{"formula": "InAlN2", "sg": "P3m1", "case": "+2% biaxial strain in the (11-20) plane, other dimensions held", "xc": "PET-OMat-S (machine-learned potential)", "energy relative to the unstrained structure [meV atom⁻¹]": 11.64, "⟨σ_∥⟩ (tension positive) [GPa]": 6.765}
{"formula": "Ge4Sn3Te7", "sg": "C2/m, no. 12", "xc": "r²SCAN", "ΔH_f [eV atom⁻¹]": -0.1}
{"formula": "Mn2Co4GaSi", "sg": "R-3m", "xc": "MACE-MPA-0 (machine-learned potential)", "lowest optical phonon frequency at Γ (imaginary shown as negative) [cm⁻¹]": 133.4}
{"formula": "AuCuSn", "sg": "I4/mmm, no. 139", "case": "biaxial ε_∥ = -3%, (110) plane", "xc": "GGA-PBE", "lattice strain Δd/d_0 of the (110) planes [%]": 4.395}
{"formula": "MoSSe", "sg": "P-6m2", "xc": "HSE", "calculated E_g [eV]": 1.0, "experiment": "MoSSe (P3m1): band gap 1.96 eV (film, 1 layer, 13 K, scanning tunnelling spectroscopy)"}
{"formula": "W4S7Te", "sg": "P3m1", "case": "+3% uniaxial strain along [11-20]", "xc": "GFN1-xTB (tight binding)", "calculated E_g [eV]": 0.6}
{"formula": "CrFe2Si", "sg": "Fm-3m", "xc": "GGA-PBE", "N(E) within ~0.2 eV of E_F [states/eV per atom]": 1.314, "⟨v_F⟩ [10⁵ m/s]": 1.011, "spin polarization around the Fermi energy [%]": 99.85, "maximum local spin moment [μB]": 1.471}
{"formula": "CuMn6Pt5", "sg": "Pmmm, no. 47", "case": "biaxial ε_∥ = -0.8%, (010) plane", "xc": "MACE-MPA-0 (machine-learned potential)", "atomic volume [Å^3/atom]": 15}
{"formula": "B2 RhZn", "xc": "GGA-PBEsol", "atomic volume [Å^3/atom]": 13}
{"formula": "MnO6Sr2Ti", "sg": "P4/mmm, no. 123", "case": "ε_[110] = -1.2%, uniaxial", "xc": "GGA-PBEsol", "remark": "not the ground state", "maximum local spin moment [μB]": 2.318, "energy relative to the unstrained structure [meV atom⁻¹]": 1.538, "tension-positive uniaxial stress [GPa]": -3.556}
{"formula": "ordered Mg0.5Zn0.5O", "sg": "P3m1, no. 156", "case": "P3m1 atomic arrangement with 17% mixed pairs", "xc": "GGA-PBE", "atomic volume [Å^3/atom]": 12}
{"formula": "AlIn5As6", "sg": "Cm", "case": "-2% uniaxial strain along [010]", "xc": "MACE-MPA-0 (machine-learned potential)", "atomic volume [Å^3/atom]": 28}